Simulation summary

When W2MoReSe8 [Pm] (-2.4% uniaxial strain along [100]) is calculated with PBE+D3(BJ), the a is 5.772 Å, the cell length b is 3.274 Å, the lattice constant c is 12.78 Å, the density ρ is 8.850 g/cm^3, the average nearest-neighbor distance is 2.529 Å and the distance from molybdenum to the closest atom in its first coordination shell is 2.486 Å.
We ran PBE on In2Al3As5 [C2] (+1% biaxial strain in the (001) plane) and found that its a is 13.30 Å, its cell length b is 5.964 Å, its lattice constant c is 9.352 Å, its density ρ is 4.380 g/cm^3, its average nearest-neighbor distance is 2.525 Å and its distance from aluminum to the closest atom in its first coordination shell is 2.484 Å.
When SnSiGe2 [P3m1] (+0.8% biaxial strain in the (0001) plane) is calculated with PBE, the a is 4.214 Å, the lattice constant c is 20.42 Å, the density ρ is 4.632 g/cm^3, the average nearest-neighbor distance is 2.512 Å, the distance from tin to the closest atom in its first coordination shell is 2.621 Å and the maximum distance from Sn to its first-shell neighbors is 2.689 Å.
When Er2EuMn9 [R-3m] is calculated with PBE+U, the a is 5.337 Å and the lattice constant c is 23.40 Å.
When InGaO3 [C2/m] (at 16 GPa) is calculated with r2SCAN, the a is 10.78 Å, the cell length b is 3.048 Å, the lattice constant c is 6.526 Å, the density ρ is 7.332 g/cm^3, the average nearest-neighbor distance is 1.930 Å and the distance from oxygen to the closest atom in its first coordination shell is 1.803 Å.
When Ti2PtNiSi4 [Pm] is calculated with PBEsol, the a is 5.402 Å, the cell length b is 3.529 Å, the lattice constant c is 6.089 Å, the density ρ is 6.607 g/cm^3, the average nearest-neighbor distance is 2.451 Å and the conventional-cell β is 91.01 degrees.
We ran r2SCAN on NaNbO3 (sodium niobium oxide) [Pm-3m] and found that its a is 3.946 Å, its density ρ is 4.428 g/cm^3 and its average nearest-neighbor distance is 2.137 Å. Experiment gives NaNbO3 (Pm-3m) a = 3.9 Å (E2_1 (perovskite type), listed as cubic, diffraction). Experiment gives NaNbO3 (orthorhombic, Pbcm) a density of 4.55 g/cm³.
We ran PBE on CsInTi2O6 [I-42m] (at 4 GPa) and found that its a is 5.560 Å, its lattice constant c is 7.881 Å, its density ρ is 5.991 g/cm^3, its average nearest-neighbor distance is 2.104 Å and its mean distance between the cesium site and the 12 closest atoms is 2.821 Å.
When Al3GaN2As2 [Fmm2] is calculated with PBE, the a is 7.050 Å, the cell length b is 7.272 Å, the lattice constant c is 10.18 Å, the density ρ is 4.182 g/cm^3, the average nearest-neighbor distance is 2.107 Å and the distance from gallium to the closest atom in its first coordination shell is 2.168 Å.
We ran PBEsol on Zn2SeTe [P3m1] (+3% biaxial strain in the (0001) plane) and found that its a is 4.250 Å, its lattice constant c is 6.670 Å, its density ρ is 5.368 g/cm^3, its average nearest-neighbor distance is 2.515 Å, its distance from tellurium to the closest atom in its first coordination shell is 2.616 Å and its maximum distance from Te to its first-shell neighbors is 2.631 Å.
When VAlO3 [R32] (+1% biaxial strain in the (0001) plane) is calculated with PBEsol, the a is 4.967 Å, the lattice constant c is 13.07 Å, the density ρ is 4.490 g/cm^3, the average nearest-neighbor distance is 1.925 Å, the distance from vanadium to the closest atom in its first coordination shell is 1.967 Å and the maximum distance from V to its first-shell neighbors is 2.067 Å.
When matlockite-type SrFBr is calculated with PBEsol, the a is 4.185 Å, the lattice constant c is 7.288 Å, the density ρ is 4.854 g/cm^3, the average nearest-neighbor distance is 2.730 Å, the distance from fluorine to the closest atom in its first coordination shell is 2.495 Å and the maximum distance from F to its first-shell neighbors is 2.495 Å. Measurements on SrFBr (P4/nmm) find a = 4.218, c = 7.337 Å.